Within r2SCAN+rVV10 with independent particles and r2SCAN+rVV10's gap, RbAu (space group Pm-3m) is found to have an ε<sub>∞</sub> (IPA) of 6.74 and a variation of the optical absorption onset with polarisation of 0.00 eV.
Zn2NCl (space group Pna21) was studied in r2SCAN+rVV10 with independent particles and HSE06's gap, where its ε<sub>∞</sub> (IPA) equals 4.22, its ν<sub>d</sub> equals 24.5, its variation of the optical absorption onset with polarisation equals 0.10 eV and its absorption coefficient at 589 nm equals 0.00 per μm.
the lithium titanium sulfide Li<sub>2</sub>TiS<sub>3</sub> (space group C2/m) was studied in an independent-particle absorption spectrum (r2SCAN+D4, shifted to HSE06's gap), where its ε<sub>∞</sub> (IPA) equals 8.75, its long-wavelength birefringence in the independent-particle approximation equals 0.327, its independent-particle refractive index in the long-wavelength limit equals 2.96 and its calculated optical absorption edge minus bandgap equals 0.36 eV.
Within r2SCAN+rVV10 with independent particles and HSE06's gap, LiIn2PS2 (space group I-4m2) is found to have an ε<sub>∞</sub> (IPA) of 6.06, a variation of the optical absorption onset with polarisation of 0.21 eV, a maximum theoretical power conversion efficiency (PCE) of a solar absorber layer 500 nm thick of 17.1 % and an absorption coefficient at 589 nm of 0.00 per μm.
SrSnSeS (space group P4mm) (gap: own, wavelength: 589, thickness: 500) was studied in r2SCAN with independent particles and r2SCAN+rVV10's gap, where its ε<sub>∞</sub> (IPA) equals 16.33.
the lithium molybdenum oxide Li<sub>4</sub>MoO<sub>5</sub> (space group Cc) (gap: HSE06, wavelength: 1550, thickness: 500) was studied in r2SCAN+rVV10 with independent particles and HSE06's gap, where its ε<sub>∞</sub> (IPA) equals 4.65.
Within r2SCAN+rVV10 with independent particles and r2SCAN+rVV10's gap, Cs2GaBiH2 (space group Imm2) is found to have an ε<sub>∞</sub> (IPA) of 6.92 and a variation of the optical absorption onset with polarisation of 0.42 eV.
Within r2SCAN+rVV10 with independent particles and HSE06's gap, ordered Ta<sub>0.5</sub>Nb<sub>0.5</sub>Cl<sub>4</sub> (space group C2) is found to have an ε<sub>∞</sub> (IPA) of 4.79, a maximum theoretical power conversion efficiency (PCE) of a solar absorber layer 500 nm thick of 7.0 % and an absorption coefficient at 589 nm of 0.00 per μm.
Within an independent-particle absorption spectrum (r2SCAN, shifted to HSE06's gap), Rb<sub>2</sub>VOF<sub>5</sub> (space group I4mm) is found to have an ε<sub>∞</sub> (IPA) of 2.50, a ν<sub>d</sub> of 36.7 and a calculated optical absorption edge minus bandgap of 0.63 eV.
Within r2SCAN+rVV10 with independent particles and r2SCAN+rVV10's gap, the cesium gold selenide CsAuSe (space group Cmcm) (gap: own, wavelength: 589, thickness: 500) is found to have an ε<sub>∞</sub> (IPA) of 5.20.
Within r2SCAN+rVV10 with independent particles and r2SCAN+rVV10's gap, the potassium sodium indium phosphide K<sub>2</sub>NaInP<sub>2</sub> (space group Ibam) is found to have an ε<sub>∞</sub> (IPA) of 6.79 and a variation of the optical absorption onset with polarisation of 0.25 eV.
paratellurite (TeO<sub>2</sub>) was studied in r2SCAN with independent particles and HSE06's gap, where its ε<sub>∞</sub> (IPA) equals 4.86, its ν<sub>d</sub> equals 19.8, its variation of the optical absorption onset with polarisation equals 0.00 eV and its absorption coefficient at 589 nm equals 0.00 per μm. Experimentally, TeO2 (P41212) has an electronic permittivity of 5.38 (alpha, tetragonal paratellurite, single crystal, along c, 300 K, FT-IR reflectance).